With PBEsol, we obtain for Fe2B [I4/mcm] (+1.2% biaxial strain in the (001) plane) a magnetic moment of 1.13 μ_B/atom. When unstrained Fe2B (I4/mcm) is measured, the saturation moment per atom is 1.27 μB (extrapolated to 0 K).

Calculations on triclinic Sr2LaRuO6 [#2] with HSE06 yield a magnetic moment of 0.30 μ_B/atom.

Calculations on Ba3NiO4 [R-3c] with GAM yield a magnetic moment of 0.25 μ_B/atom.

Calculations on tetragonal Mn6GaGe [#123] ((100) biaxial strain, ε = +1%) with r2SCAN yield a magnetic moment of 0.46 μ_B/atom.

Calculations on trigonal Fe2Si [#164] (spins antiparallel between neighbouring (11-20) planes) with PBEsol+SOC (remark: doubtful: a label or description may not fit the structure that was computed) yield a magnetic moment of 0.00 μ_B/atom.

With TASK, we obtain for trigonal CuPbF6 [#163] a magnetic moment of 0.12 μ_B/atom.

With r²SCAN+SOC, we obtain for tetragonal NbCrPt6 [#123] a magnetic moment of 0.46 μ_B/atom.

With r²SCAN+SOC, we obtain for rhombohedral VCrO2 [#166] (remark: not the ground state) a magnetic moment of 1.26 μ_B/atom.

Calculations on monoclinic Pt2NiAgCo8 [#10] (uniaxially strained by -2% along [010]) with HSE06 yield a magnetic moment of 1.52 μ_B/atom.

With LDA, we obtain for tetragonal Mn3Pt12Cu [#123] a magnetic moment of 0.78 μ_B/atom.

With PBEsol, we obtain for tetragonal FeNi5As [#123] (at a pressure of 5 GPa) a magnetic moment of 0.67 μ_B/atom.

Calculations on trigonal CoCu2 [#164] ((0001) biaxial strain, ε = -3%) with PBEsol yield a magnetic moment of 0.46 μ_B/atom.

With LDA, we obtain for tetragonal Sr2HfNiO6 [#123] (ordered, space group P4/mmm, 33% unlike pairs) (remark: doubtful) a magnetic moment of 0.08 μ_B/atom.

Calculations on FeNi2B [Pnma] (+1.5% biaxial strain in the (001) plane) with PBEsol+SOC yield a magnetic moment of 0.69 μ_B/atom.

Calculations on rhombohedral CrInF6 [#148] with HLE16 yield a magnetic moment of 0.38 μ_B/atom.

Calculations on cubic Mn2CoSn [#216] (at a pressure of 15 GPa) with OFR2 (remark: doubtful) yield a magnetic moment of 0.75 μ_B/atom. Measurements on Mn2CoSn (F-43m) at ambient pressure find a saturation moment per atom of 0.745 μB (polycrystal, 5 K, SQUID).